Calculations on RbLa2TlSe4 (P-6m2, no. 187) with rMS-RPBEl yield a hole mass (harmonic mean over directions) of 1.159 m_e.
With r2SCAN, we obtain for WIrCu (I4mm, no. 107) a density of states within about 0.2 eV of the Fermi level of 0.600 states/eV per atom and a mean Fermi velocity of 2.947 10⁵ m/s.
With PBEsol+DMFT, we obtain for Tl2LiMnH6 (P-3m1, no. 164) (constrained to the Cs2LiMnH6 lattice) a largest lasting moment of a d shell in the paramagnet of 3.029 μB and a largest instantaneous moment of a d shell of 3.268 μB.
Calculations on Cu4Co8Sn3Si (R-3m) with SevenNet-l3i5 (machine-learned potential) yield a formation energy of 0.00 eV per atom.
With r2SCAN, we obtain for Zr2TaSb (P4/mmm, no. 123) a volume of 21.1 Å³ per atom.
With TM, we obtain for La4RuAu3 (Pmm2, no. 25) (remark: doubtful: it includes the strain energy of another functional's geometry) a formation energy of -0.54 eV per atom.
With PBEsol, we obtain for Sm2MnIr2 (C2/m) a volume of 20.1 Å³ per atom.
Calculations on PbBi2O4 (C2/m) with PBEsol+D3(BJ) (remark: doubtful: it includes the strain energy of another functional's geometry) yield a formation energy of -1.14 eV per atom.
With N12, we obtain for Na2InH5 (P4/mmm, no. 123) a volume of 14.5 Å³ per atom.
Calculations on Cr3HfCN3 (P4/mmm, no. 123) with HSE06 yield a lowest optical phonon at the zone centre (negative if imaginary) of 152.1 cm⁻¹.
Calculations on delafossite PdCoO2 (R-3m) (+4.5% shear strain between [1-100] and [0001]) with optB86b-vdW yield a density of states within about 0.2 eV of the Fermi level of 0.172 states/eV per atom and a mean Fermi velocity of 5.010 10⁵ m/s.
Calculations on Ba3Sc2Bi4 (C2/m, no. 12) with HSE06 yield a calculated band gap of 0.80 eV.
Calculations on Se (P42/mnm) with rev-vdW-DF2 yield a calculated band gap of 0.00 eV. Experiment gives Se (hexagonal, P3121) a band gap of 1.77 eV.
With PBEsol, we obtain for VGe2 (I4/mmm, no. 139) an elastic constant C13 of 78.37 GPa, an elastic constant C33 of 292.6 GPa, an elastic constant C44 of 152.2 GPa, a Poisson's ratio (Hill average) of 0.192, a longitudinal speed of sound in a polycrystal of 6.274 km/s and a transverse speed of sound in a polycrystal of 3.872 km/s.
Calculations on Mo2Co (I4/mcm, no. 140) with r2SCAN yield a volume of 13.8 Å³ per atom.
With MACE-MPA-0 (machine-learned potential), we obtain for Sr2AuIn (Amm2) (remark: without LO-TO splitting) a highest zone-center phonon of 124 cm⁻¹.
Calculations on Ca2Ni6Cu3Ag (Imm2, no. 44) (+0.75% [001] uniaxial strain) with SOGGA yield a density of states within about 0.4 eV of the Fermi level of 1.003 states/eV per atom, an energy relative to the unstrained cell of 0.372 meV/atom and a uniaxial stress, positive in tension of 1.147 GPa.
With PBEsol, we obtain for half-Heusler ErNiSb (F-43m, no. 216) an elastic Debye temperature of 286.8 K.
Calculations on Sn6H16O4P2 (P-1, no. 2) (-0.75% equibiaxial strain in (100)) with rVV10 (remark: doubtful: it relaxed to a cell whose proportions differ from the given one's by over 8%) yield an electron effective mass of 0.50 electron masses.
With PET-OMat-S (machine-learned potential), we obtain for Ti3Ni2Al (P4/mmm, no. 123) a lowest optical phonon at the zone centre (negative if imaginary) of 95.28 cm⁻¹.
Calculations on Sr5B3O9F (Cm, no. 8) with mBJ yield a calculated smallest direct gap of 6.578 eV.
With HSE06, we obtain for CaLa2Se3 (P-3m1, no. 164) a calculated band gap of 0.00 eV.
With r2SCAN, we obtain for CsCl-type ZnZr (constrained to the CuZr lattice) a mean distance to the nearest neighbour of 2.819 Å and a mean distance from the Zn site to its 8 nearest neighbours of 2.819 Å.
Calculations on Cr2MoTe6 (C2/m, no. 12) with rVV10 (remark: doubtful) yield a magnetic moment of 0.42 μB per atom.
Calculations on LaFBr2 (R3m) with SevenNet-0+D3(BJ) (machine-learned potential) yield a volume of 26.3 Å³ per atom.
Calculations on FePd6Au (P4/mmm, no. 123) with PBEsol+DMFT yield a largest lasting moment of a d shell in the paramagnet of 3.067 μB and a largest instantaneous moment of a d shell of 3.170 μB.
Calculations on UIr2Si2 (P4/nmm, no. 129) with PBEsol (remark: not the ground state) yield a density of states within about 0.2 eV of the Fermi level of 1.544 states/eV per atom, a spin polarisation near the Fermi level of 69.30 % and a largest spin moment on one atom of 1.113 μB. As measured, it has an ordered moment of 0.1 μB (for U, neutron diffraction).
With LDA, we obtain for MgCdS2 (P3m1) (on the lattice of MgZnS2) a hole mass (harmonic mean over directions) of 0.509 m_e.
With r2SCAN+SOC, we obtain for ScTi3Bi2P2 (P3m1) (P3m1 order with 26% unlike pairs) (remark: doubtful: a label or description may not fit the structure that was computed) a formation energy of -0.93 eV per atom.
With HSE06, we obtain for Fe2Pt3Pd2 (C2/m, no. 12) a calculated band gap of 0.00 eV.
With PBEsol, we obtain for YCo2NiGa4 (R-3m) a volume of 14.6 Å³ per atom.
Calculations on Ca2LiIn3Al4 (P-4m2, no. 115) with mBEEF yield a volume of 23.2 Å³ per atom.